Calculated properties

Task: estimate the DD-RSH-CAM result for a Li-on-Cd substitution (Li_Cd) in CdGeP2 chalcopyrite.
Answer: transition level above valence band (0/-1) 0.02 eV and transition level below conduction band (0/-1) 1.68 eV

Task: estimate the r²SCAN result for La3ZnAlS7(11-20) (P63) (outermost layer La, subsurface S, from the bulk band edges).
Answer: ionization energy 4.5 eV

Q: What does HSE give for a Nb-on-Mg antisite defect (Nb_Mg) in columbite-type MgNb2O6 (remark: further charges may be stable)?
A: The emission width at 300 K (hole capture at charge +2) is 0.67 eV.

Task: estimate the r2SCAN with HSE06 band edges result for an Y-on-Bi antisite defect (Y_Bi) in YBiO4 (P2/c) (remark: further charges may be stable).
Answer: transition level above valence band (0/-2) 1.23 eV and transition level below conduction band (0/-2) 0.93 eV

Q: What does r2SCAN+rVV10 give for the (011) surface of OsBr4 (Pbca) (ending in Br (out of OsBr3) over Br (out of OsBr3), OsBr2 (out of OsBr3), Br, OsBr2 (out of OsBr3) and Br)?
A: The tensile surface stress averaged over directions is 0.0 N/m.

Q: What does HSE give for HgF2(1 1 0) (Fm-3m) (outermost layer half a plane of HgF2, subsurface HgF2, from the bulk band edges)?
A: The ionization energy is 8.7 eV.

Task: estimate the r²SCAN result for MgZrNi2Bi2(0 0 1) (I-42d) (outermost layer half a plane of Ni, subsurface MgZrBi2).
Answer: surface energy 1.3 J/m2

Task: estimate the HSE result for the random-alloy phase of Cu3V1.5P0.5O8 (P-1).
Answer: calculated band gap 3.3 eV

Task: estimate the HSE result for the random-alloy phase of HfSe2.667S0.333 (P21/m).
Answer: calculated band gap with spin-orbit coupling 1.01 eV, calculated least direct gap 1.46 eV and calculated gap bowing 0.41 eV

Q: What does HSE give for a F–vacancy defect pair (F_O–Vac_O) in cubic Y2O3 (Ia-3) (remark: F_O–v_O(-1) has rearranged away from the named sites)?
A: The transition level above valence band (0/-1) is 5.17 eV, the transition level below conduction band (0/-1) is 0.49 eV, the transition level above valence band (-1/-2) is 5.48 eV and the transition level below conduction band (-1/-2) is 0.18 eV.

Q: What does r²SCAN give for the (201) surface of Ti3Rh5 (Pbam) (ending in TiRh over Rh)?
A: The tensile surface stress averaged over directions is 2.8 N/m.

Q: What does r2SCAN+rVV10 give for Ta4MoSe10 (Cm)?
A: The layer net moment is 1.77 μB per formula unit, the layer thickness between outermost nuclei is 3.39 Å, the layer strain when freed is 0.0 %, the layer spacing in the crystal is 6.47 Å and the shortest contact between layers is 3.66 Å.

Q: What does r²SCAN give for migration of the Sb interstitial in wurtzite GaN (q=-1) (remark: In r2SCAN a form with the displaced host atom further from the guest, or the host further rearranged, lies up to 0.3 eV below the lowest compact form)?
A: The migration barrier (within the (0 0 1) plane) is 2.16 eV and the upper bound on the migration barrier (in all three dimensions) is 2.29 eV.

Task: estimate the r²SCAN result for the (210) surface of LiGaSiO4 (Pna21) (ending in O over GaO).
Answer: filled surface states above valence top 1.23 eV, empty surface states below conduction bottom 0.51 eV and tensile surface stress averaged over directions 0.1 N/m

Task: estimate the r²SCAN result for CaLaAl3O7(1 0 0) (P21) (outermost layer half a plane of La, subsurface Ca, from the bulk band edges).
Answer: ionization energy 3.5 eV

Q: What does r²SCAN give for KY2CuS4(1 3 0) (Cmcm) (outermost layer half a plane of Cu, subsurface K, from the bulk band edges)?
A: The ionization energy is 4.3 eV.

Q: What does r2SCAN with HSE06 band edges give for a Si-on-Ga substitution (Si_Ga) in KGaH4 (Pnma) (in equilibrium with the host's decomposition products)?
A: The formation energy with Fermi level at valence band top (charge +1) is -3.26 eV, the formation energy with Fermi level at valence band top (charge 0) is 1.39 eV and the formation energy with Fermi level at valence band top (charge -1) is 5.83 eV.

Q: What does PBE0 give for an Al–Al defect pair (Al_Si–Al_Si) in hafnon (HfSiO4)?
A: The transition level above valence band (0/-2) is 1.58 eV.

Task: estimate the HSE result for the (101) surface of AgCuIn2Se4 (I-4) (ending in Se over In, Se and In, from the bulk band edges).
Answer: ionization energy 5.8 eV

Q: What does HSE06 on a learned potential's paths give for Ba migration by the interstitial mechanism in BaY2O4 (Pnma) (charge: 2, path: the easiest)?
A: The migration barrier is 1.10 eV.

Task: estimate the HSE result for a Se interstitial (Se_i) in Al2GeSe (I-42d) (remark: further charges may be stable).
Answer: transition level above valence band (0/-2) 1.69 eV and transition level below conduction band (0/-2) 0.12 eV

Q: What does r²SCAN give for BaSrAuGe2Si(0 1 0) (Fmmm) (outermost layer half a plane of BaSr, subsurface AuGe2Si)?
A: The surface energy is 1.0 J/m2.

Task: estimate the r2SCAN+rVV10 result for pyrite-type MnTe2.
Answer: volume 27 Å³/atom
Experiment gives MnTe2 (Pa-3) a volume of 27.89 Å³/atom (diffraction).

Q: What does r²SCAN give for Cu2MgMn3O8 (P4332)?
A: The calculated least direct gap is 0.51 eV.

Task: estimate the r2SCAN with HSE06 band edges result for a Sn-on-In substitution (Sn_In) in spinel ZnIn2O4 (Fd-3m) (remark: Its formation energy is below zero at every Fermi level, so either the crystal takes up this defect in bulk, or a competing phase that would limit it isn't listed).
Answer: transition level above valence band (+1/0) 2.92 eV and transition level below conduction band (+1/0) 0.03 eV

Q: What does r2SCAN with HSE06 band edges give for O vacancy in CaBiO(CO3)F (Pcca) (site 4d at 0.25 0 0.0, in the growth that favours it most) (remark: further charges may be stable; The perfect crystal gains by a distortion that a defect or a carrier set off in another calculation, so it is probably unstable at 0 K, and these numbers are for the undistorted form)?
A: The formation energy with Fermi level at valence band top (charge +2) is -4.18 eV, the formation energy with Fermi level at valence band top (charge +1) is -0.87 eV and the formation energy with Fermi level at valence band top (charge 0) is 1.69 eV.

Task: estimate the r2SCAN+rVV10 with HSE06 band edges result for Sn on In's site in Ba4In2Te2Se5 (P4/mbm).
Answer: emission width at 300 K (hole capture at charge 0) 0.37 eV

Q: What does r²SCAN give for titanite-type CaGe2O5 (C2/c)?
A: The nearest neighbours (Ge–O) is 1.75 Å and the nearest neighbours (Ca–O) is 2.29 Å.

Task: estimate the r2SCAN with HSE06 band edges result for Li on Be's site in BeCN2 (I-4m2) (in equilibrium with the phases into which the crystal would decompose) (remark: further charges may be stable).
Answer: formation energy with Fermi level in mid gap 0.11 eV

Q: What does r²SCAN give for a neutral C vacancy defect (Vac_C) in 6H-SiC (P63mc) (2b site (1/3, 2/3, 0.04), C-rich conditions) (remark: may be in an excited spin state)?
A: The unrelaxed formation energy is 5.19 eV.

Task: estimate the r²SCAN result for ZrTi2O6(0 1 0) (Cm) (outermost layer ZrTi2O6, subsurface ZrTi2O6).
Answer: tensile surface stress averaged over directions 1.6 N/m

Q: What does HSE give for the random-alloy phase of ZnSeS (S fraction 0.891) (F-43m)?
A: The calculated band gap is 3.2 eV.